Computed values

- FeCo2Ir2ZnGa2 (Imma): r²SCAN net magnetic moment μ 0.70 μB per atom
- Zr2Ti2Ge3 (C2/m): r²SCAN density 5.777 g/cm^3, mean nearest-neighbor separation 2.568 Å, unit cell dimension a 12.13 Å, lattice parameter b 3.838 Å, c 6.244 Å, cell angle beta (conventional cell) 101.2 deg
- MnCdZn2 (I4/mmm): MS-B86bl net magnetic moment μ 0.00 μB per atom
- Ta2Mn2Cr3Ru intermetallic (Pmmm), at the lattice parameters of Mn2V2Cr3Ru: GGA-PBEsol net magnetic moment μ 0.23 μB per atom
- CoPd2Ni9 (I4/mmm), I4/mmm order with 56% unlike pairs: r²SCAN mean atomic volume 11.4 Å3/atom
- Mg4RhPd2Ag intermetallic (R-3m), +3% (0001) biaxial strain, out-of-plane dimension fixed: GGA-PBEsol theoretical energy band gap 0.00 eV
- Y4AlSb5 (I4/m): GGA-PBEsol E_form -0.84 eV atom⁻¹
- ordered MnNi2Si0.5Ge0.5 (P4/mmm): r²SCAN net magnetic moment μ 1.18 μB per atom
- Mg3TeSe2 (Immm): SevenNet-l3i5 (machine-learned potential) lowest zone-center optical phonon frequency (negative if imaginary) 59.75 cm⁻¹
- C17H15NO4 (P1), -2% (001) biaxial strain: r2SCAN+D3(BJ) (remark: doubtful) harmonic average of the effective mass of holes over crystal directions 5.231 mₑ
- CS2 (P42/mnm): HSE06+BSE lowest direct exciton binding energy 2.196 eV, lowest dipole-allowed exciton energy 3.068 eV
- ordered NbCoSi0.5Ge0.5 (P-4m2), uniaxial strain ∥ [001]: +1.2%: MS-PBEl strain energy per atom 1.839 meV per atom, uniaxial stress σ (positive in tension) 3.427 GPa
- In2B2PSb3 (R3m): r²SCAN E_form 0.27 eV atom⁻¹
- Ba3ZnTaNbO9 (P3m1): HSE06 theoretical E_g (direct) 4.897 eV
- In2AlBAs4 (Amm2): TPSS mean atomic volume 23.4 Å3/atom
- barium silver manganese sulfide (BaAg2MnS4) (I222), shear strain of +0.75% between the [001] and [100] directions: GGA-PBEsol mean nearest-neighbor separation 2.380 Å, shortest bond length from S to its first coordination sphere 2.194 Å, distance from S to its farthest first-shell neighbor 2.694 Å
- Mg6CuGa2 (P-62m): r²SCAN bulk modulus B 54 GPa
- stannite-type Cu2ZnGeSe4, uniaxial strain ∥ [110]: +2%: r²SCAN average transverse strain -0.598 %
- ordered W0.75Mo0.25SeTe (Pm), -1.5% (001) biaxial strain: rev-vdW-DF2 mean atomic volume 23.8 Å3/atom
- Ca2AsH (P4/nmm): r²SCAN E_form -1.12 eV atom⁻¹
- cesium gold hydride (Cs2AuH5) (I4mm): HSE06 theoretical E_g (direct) 2.337 eV, harmonic average of the effective mass of holes over crystal directions 1.470 mₑ
- reidite (ZrSiO4) (I41/a), -0.75% (110) biaxial strain: r²SCAN mean atomic volume 9.8 Å3/atom [experiment: unstrained ZrSiO4 (I41/a): volume = 9.81 Å³/atom (diffraction)]
- spinel CdGa2O4 (Fd-3m), at 4 GPa: GLLB-SC (remark: doubtful) harmonic average of the effective mass of holes over crystal directions 1.772 mₑ
- Pb3Zn2Se2Te3 (Imm2): GGA-PBEsol mean atomic volume 34.2 Å3/atom
- magnesium sulfide (MgS) (P3m1): PET-OMat-S+D3(BJ) (machine-learned potential) E_form -1.50 eV atom⁻¹ [experiment: MgS (niningerite, Fm-3m): formation enthalpy = -348 kJ/mol (298.15 K)]
- Ni2AgCu5 intermetallic (C2/m), -2% (010) biaxial strain: HISS net magnetic moment μ 0.22 μB per atom
- C4H6I2N2Zn (Cmcm): LDA (remark: doubtful) harmonic average of the effective mass of holes over crystal directions 1.231 mₑ
- ordered In0.75Ga0.25P0.75Sb0.25 (Cm): r²SCAN mean atomic volume 26.4 Å3/atom
- thallium iron selenide (Tl2FeSe2) (Ibam): GGA-PBEsol (remark: not the ground state; doubtful: it relaxed to a cell whose proportions differ from the given one's by over 8%) net magnetic moment μ 0.70 μB per atom
- Ti4RhCo3 intermetallic (P4/mmm): PBEsol+DMFT largest paramagnetic-state d-shell local moment at long times 0.524 Bohr magnetons, instantaneous d-shell moment (maximum over sites) 1.626 Bohr magnetons, quasi-particle mass in units of the bare band mass 1.595
- mawsonite (Cu6Fe2SnS8), +3% (001) biaxial strain, out-of-plane dimension fixed: r²SCAN (remark: not the ground state) net magnetic moment μ 0.44 μB per atom
- Co2AgAl3 (P3m1), on the lattice of Co2CuAl3: PBEsol+DMFT largest paramagnetic-state d-shell local moment at long times 1.152 Bohr magnetons, instantaneous d-shell moment (maximum over sites) 1.713 Bohr magnetons, quasi-particle mass in units of the bare band mass 2.602